{"formula": "fcc Co", "lab value": "Young's modulus 199.7 GPa (β (fcc), 298 K), C11 225 GPa (298 K); Co (P63/mmc): shear modulus 74.82 GPa (polycrystal, 298 K)", "xc": "r2SCAN", "density of states within about 0.2 eV of the Fermi level [states/eV per atom]": 0.643, "mean Fermi velocity [10⁵ m/s]": 5.488, "spin polarisation near the Fermi level [%]": -59.77, "shear modulus (Hill average) [GPa]": 106.8, "Young's modulus (Hill average) [GPa]": 273.5, "elastic constant C11 [GPa]": 281.6}